Calculated properties

We ran HISS on ordered In0.75Al0.25As [#215] and found that its calculated bandgap energy is 1.34 eV.
When 1T-HfSe2 [P-3m1] (-0.5% uniaxial strain along [0001]) is calculated with rev-vdW-DF2, the wavenumber of the lowest-lying optical phonon at the Brillouin zone centre (negative if imaginary) is 94.74 cm^-1, the Tr(κ_L)/3 at 300 K is 8.087 W m⁻¹ K⁻¹, the κ_lat ⊥ c at 300 K is 10.83 W m⁻¹ K⁻¹, the phonon thermal conductivity along the c-axis at 300 K is 2.607 W m⁻¹ K⁻¹ and the isotropic average of the lattice thermal conductivity tensor at 300 K in the absence of isotopic disorder is 8.170 W m⁻¹ K⁻¹.
When ZnMoN2 [#194] (biaxially strained by -1.5% in the (10-10) plane) is calculated with DFT-PBEsol (remark: without LO-TO splitting), the highest optical phonon frequency at Γ is 743 cm^-1.
We ran DFT-PBEsol on c-zirconium(IV) nitride and found that its wavenumber of the lowest-lying optical phonon at the Brillouin zone centre (negative if imaginary) is 140.5 cm^-1.
We ran DD-r2SCANH on NS2O [#2] and found that its calculated minimum direct energy gap is 4.442 eV.
We ran rVV10 on Bi2S2Te [#12] (-0.75% [100] uniaxial strain) (remark: doubtful: it relaxed to a cell whose proportions differ from the given one's by over 8%) and found that its energy difference ΔE with respect to the unstrained lattice is 0.271 meV per atom and its uniaxial stress σ (positive in tension) is -0.394 GPa.
When β-strontium cyanamide (under 2 GPa) is calculated with rev-vdW-DF2, the V/N is 16.9 Å3/atom. Measurements on SrCN2 (R-3m) at ambient pressure find a volume of 17.12 Å³/atom (293 K, diffraction).
We ran WC on CaAg2Te2 [P-3m1] and found that its hole conductivity effective mass (directional harmonic mean) is 0.223 mₑ, its single-crystal elastic constant C11 is 70.85 GPa, its single-crystal elastic constant C12 is 52.90 GPa, its single-crystal elastic constant C13 is 41.08 GPa and its single-crystal elastic constant C33 is 75.68 GPa.
When Ag2HgSnS4 [#121] is calculated with hybrid DFT (HSE06), the m_e* is 0.13 mₑ.
We ran N12 on SrBiO3 [#146] and found that its static relative permittivity is 18.0.
We ran DFT-PBEsol on Y2AlSi3 [Imm2] and found that its wavenumber of the lowest-lying optical phonon at the Brillouin zone centre (negative if imaginary) is 97.32 cm^-1, its electron-phonon coupling constant λ is 0.548 and its electron mean free path at 300 K is 5.436 nm.
When Ti2Nb2CN3 [#44] is calculated with hybrid DFT (HSE06) (remark: doubtful: it includes the strain energy of another functional's geometry), the formation energy is -1.33 eV atom⁻¹.
When ZrRuIrSi2 [I-4m2] (on the lattice of ZrRuCoSi2) is calculated with DFT-PBEsol, the density of states within about 0.2 eV of the Fermi energy is 0.466 states/eV per atom, the isotropically averaged Drude plasma energy is 5.251 eV, the in-plane Drude plasma frequency is 4.585 eV, the Drude ħω_p (c-axis component) is 6.379 eV, the bulk resistivity × MFP, directional mean is 10.81 10⁻¹⁶ Ω m² and the basal-plane ρλ is 13.29 10⁻¹⁶ Ω m².
When LiHfCu4 [F-43m] is calculated with PET-OMAD-S (machine-learned potential), the G_VRH is 57.21 GPa, the Hill-averaged Young's modulus is 148.1 GPa, the single-crystal elastic constant C11 is 178.8 GPa, the single-crystal elastic constant C12 is 90.48 GPa, the single-crystal elastic constant C44 is 68.01 GPa and the ν_VRH is 0.294.
When Ti4ZnInO2 [P-6m2] is calculated with DFT-PBEsol, the wavenumber of the lowest-lying optical phonon at the Brillouin zone centre (negative if imaginary) is 75.09 cm^-1.
When Tm2In [#194] is calculated with DFT-PBEsol, the V/N is 27.3 Å3/atom. As measured, it has a volume of 26.58 Å³/atom (diffraction).
We ran DFT-PBEsol on Nb2WAl3 [R-3m] and found that its basal-plane ρλ is 15.60 10⁻¹⁶ Ω m², its c-axis resistivity–mean free path product is 11.69 10⁻¹⁶ Ω m², its ν_VRH is 0.275, its polycrystalline longitudinal sound velocity is 6.239 km s⁻¹, its polycrystalline transverse sound velocity is 3.474 km s⁻¹ and its Debye temperature from elastic constants is 457.1 K.
We ran DFT (r2SCAN) on WPdPt [#63] and found that its density of states within about 0.2 eV of the Fermi energy is 0.584 states/eV per atom.
When Cu3C [#167] is calculated with r2SCAN+rVV10, the formation energy is 0.62 eV atom⁻¹.
When IrO2 [P42/mnm] (+3.38% shear strain between [100] and [001]) is calculated with hybrid DFT (HSE06), the density of states within about 0.2 eV of the Fermi energy is 0.378 states/eV per atom, the energy difference ΔE with respect to the unstrained lattice is 4.758 meV per atom and the σ_shear is 4.309 GPa.
When Mg2Zn2STe3 [Cm] is calculated with MACE-MPA-0 (machine-learned potential), the incompressibility is 42 GPa.
When RbSnH2 [C2] is calculated with DFT (r2SCAN), the wavenumber of the lowest-lying optical phonon at the Brillouin zone centre (negative if imaginary) is 44.40 cm^-1, the average high-frequency dielectric constant is 3.545 and the long-wavelength index of refraction (isotropic average) is 1.883.
When BaSrGe [F-43m] is calculated with TASK, the m_e* is 0.91 mₑ.
We ran PET-MAD-S 1.6 (machine-learned potential) on Na2SrBiF [#123] and found that its G_VRH is 28.36 GPa, its Hill-averaged Young's modulus is 68.14 GPa, its single-crystal elastic constant C11 is 85.22 GPa, its single-crystal elastic constant C12 is 16.19 GPa, its single-crystal elastic constant C13 is 16.39 GPa and its single-crystal elastic constant C33 is 74.59 GPa.